Computed values

1. Sr3P2 (strontium phosphide) (P-3m1, trigonal): r2SCAN (remark: doubtful: it relaxed to a cell whose proportions differ from the given one's by over 8%; without LO-TO splitting) highest zone-center phonon frequency 231 cm⁻¹
2. Rh-Cu-Al compound RhCuAl4 (R-3m, rhombohedral): PET-MAD-S 1.6 (machine-learned potential) shear modulus (Hill average) 42.94 GPa, Young's modulus (Hill average) 113.4 GPa, elastic constant C11 152.8 GPa, elastic constant C12 84.94 GPa, elastic constant C13 71.64 GPa, elastic constant C33 187.3 GPa
3. CdSn (Pm-3m): vdW-DF3-opt2 volume 25.0 Å³ per atom
4. CoIr5 (P4/mmm): PBEsol bulk modulus 353 GPa
5. RbTaF3 (rubidium tantalum fluoride) (Pm-3m, cubic): HSE06 (remark: without LO-TO splitting) highest zone-center phonon frequency 431 cm⁻¹
6. In5As2P3 (R3m): LDA calculated band gap 0.00 eV [expt.: In5As2P3 (alloy, F-43m): band gap = 0.93 eV (film, 4 K, photoluminescence)]
7. Y2CuTe (yttrium copper telluride) (R3m, rhombohedral), lattice fixed to that of Y2PdTe: PBEsol density of states within about 0.2 eV of the Fermi level 0.832 states/eV per atom, mean Fermi velocity 2.765 10⁵ m/s, Drude plasma energy (mean over directions) 3.058 eV, Drude plasma energy (in the basal plane) 2.959 eV, Drude plasma energy (along c) 3.246 eV, resistivity times mean free path, ρλ (mean over directions) 17.69 10⁻¹⁶ Ω m²
8. Hg4SSe2Te (P-4m2, tetragonal), lattice fixed to that of Cd4SSe2Te: PET-MAD-S 1.6 (machine-learned potential) lowest optical phonon at the zone centre (negative if imaginary) 13.79 cm⁻¹